Calculated properties

compound, space group, case, method, remark, result, observed
ZnHgTe2, R3m, -2% biaxial strain in the (0001) plane, PBE, -, calculated band gap 0.00 eV, -
HfVO4, Pc, -, HSE06, -, largest spin moment on one atom 1.001 μB, -
Ga4AlNP4, R3m, -, r²SCAN, -, hole mass (harmonic mean over directions) 0.269 m_e, -
Ag2InGaO4, C2/m, -, MACE-MPA-0 (machine-learned potential), -, bulk modulus 112 GPa, -
VW2SiGe5, Cm, -, PBEsol, -, volume 14.4 Å³/atom, -
ordered Hg0.5Zn0.5Se, "P3m1, trigonal", "P3m1 ordered phase, 38% dissimilar pairs", PBEsol, -, energy of formation -0.40 eV/atom, -
Zr4AlN3, "P6_3/mmc, hexagonal", -, PBEsol, -, density 6.465 g/cm³; mean distance to the nearest neighbour 2.346 Å; lattice constant a 3.217 Å; lattice constant c 24.88 Å; mean distance from the Zr site to its first shell of neighbours 2.267 Å, -
MoWO5, I4mm, -, PBE, -, volume 17.9 Å³/atom, -
Ca2CdGe, "Fmmm, orthorhombic", +1% [001] uniaxial strain, revPBE, -, "density of states within about 0.2 eV of the Fermi level 0.348 states/eV per atom; energy relative to the unstrained cell 0.548 meV/atom; uniaxial stress, positive in tension 0.621 GPa", -
Tl5VF8, "R-3m, rhombohedral", -, PBE+U, -, net moment 0.14 μB/atom, -
manganese telluride (MnTe), "Cmcm, orthorhombic", ε_biax = +4.5% in the (001) plane, r²SCAN, doubtful: it relaxed to a cell whose proportions differ from the given one's by over 8%, "largest spin moment on one atom 4.368 μB; energy relative to the unstrained cell 29.37 meV/atom; mean in-plane stress, positive in tension 4.065 GPa", "unstrained MnTe (P63/mmc): ordered moment 4.62 μB (single crystal, for Mn, 2 K, single-crystal neutron diffraction)"
TaNbC, "P3m1, trigonal", ε_biax = +1.5% in the (11-20) plane, PBE, -, volume 14.3 Å³/atom, -
Se, Pmma, +3% biaxial strain in the (001) plane, LDA (VWN), -, density of states within about 0.2 eV of the Fermi level 0.514 states/eV per atom; mean Fermi velocity 9.400 10⁵ m/s, -
MoNbS4, "P-6m2, hexagonal", "+2.4% biaxial strain in (0001), no Poisson relaxation", PBE+D3(BJ), -, "density of states within about 0.2 eV of the Fermi level 0.460 states/eV per atom; energy relative to the unstrained cell 16.20 meV/atom; mean in-plane stress, positive in tension 5.737 GPa", -
WCo7, "Pmm2, orthorhombic", -, PBE, -, net moment 1.08 μB/atom, -
Sr3Ru2O7, I4/mmm, -, TPSS, doubtful: it includes the strain energy of another functional's geometry, energy of formation -2.02 eV/atom, -
calcite-type zinc carbonate, -, ε_biax = +3% in the (10-10) plane, HSE06@PBE, -, calculated smallest direct gap 6.264 eV, -
MnNiP, P-62m, "+1.6% biaxial strain in the (0001) plane, other dimensions held", PBE, -, "density of states within about 0.2 eV of the Fermi level 0.703 states/eV per atom; spin polarisation near the Fermi level -48.49 %; largest spin moment on one atom 2.428 μB; energy relative to the unstrained cell 7.520 meV/atom; mean in-plane stress, positive in tension 6.167 GPa", -
β-Si3N4, P63/m, +2.4% biaxial strain in the (0001) plane, PBEsol, -, static permittivity 8.4, "unstrained Si3N4 (β, P63/m): static permittivity 7.9 (ceramic, 298 K)"
CuPVO4, "P2_1/c, monoclinic", -, PBE+U, -, lattice constant a 7.670 Å; lattice constant b 5.862 Å; lattice constant c 7.770 Å; β of the conventional cell 91.80 °, -
InGaAl2S5O, P1, +1.5% biaxial strain in the (001) plane, PBE, -, calculated band gap 1.12 eV, -
Pt3PdGeSi3, Pm, +3% biaxial strain in the (100) plane, r²SCAN, -, "density of states within about 0.2 eV of the Fermi level 0.280 states/eV per atom; energy relative to the unstrained cell 21.70 meV/atom; mean in-plane stress, positive in tension 7.410 GPa", -
CuS2, Pnnm, +0.5% uniaxial strain along [100], PBE, -, longest distance from S to its first shell of neighbours 2.035 Å; mean transverse strain -0.188 %, -
CSi13, "R3, rhombohedral", -, SCAN, -, mean electron mass 0.27 m_e, -